First-principles data

| Compound | Space group | Functional | Remark | Highest Γ-point phonon frequency [1/cm] | experiment |
|---|---|---|---|---|---|
| cotunnite HfO₂ | Pnma | r2SCAN meta-GGA | without LO-TO splitting | 706 | HfO2 (P21/c): highest zone-centre phonon = 773 cm⁻¹ (Raman scattering) |
| Al₂Sr₁₀ClF₂₅ | Fd-3m | r2SCAN meta-GGA | without LO-TO splitting | 693 | - |
| Zr₂Te₄O₁₁Cl₂ | P-1 | r²SCAN+rVV10 | without LO-TO splitting | 925 | - |
| LaLi₂SiN₃ | C2/m | r2SCAN meta-GGA | without LO-TO splitting | 879 | - |
| LiNaSO₄ | Pnma | r2SCAN meta-GGA | without LO-TO splitting | 1186 | - |
| I₂O₅ | Pbcn | r²SCAN+D4 | without LO-TO splitting | 861 | I2O5 (P21/c): highest zone-centre phonon = 834 cm⁻¹ (Raman spectroscopy) |
| TaOCl₂ | C2/m | r2SCAN meta-GGA | without LO-TO splitting | 444 | - |
| Sn₃SeS₂ | P2₁3 | r2SCAN meta-GGA | without LO-TO splitting | 282 | - |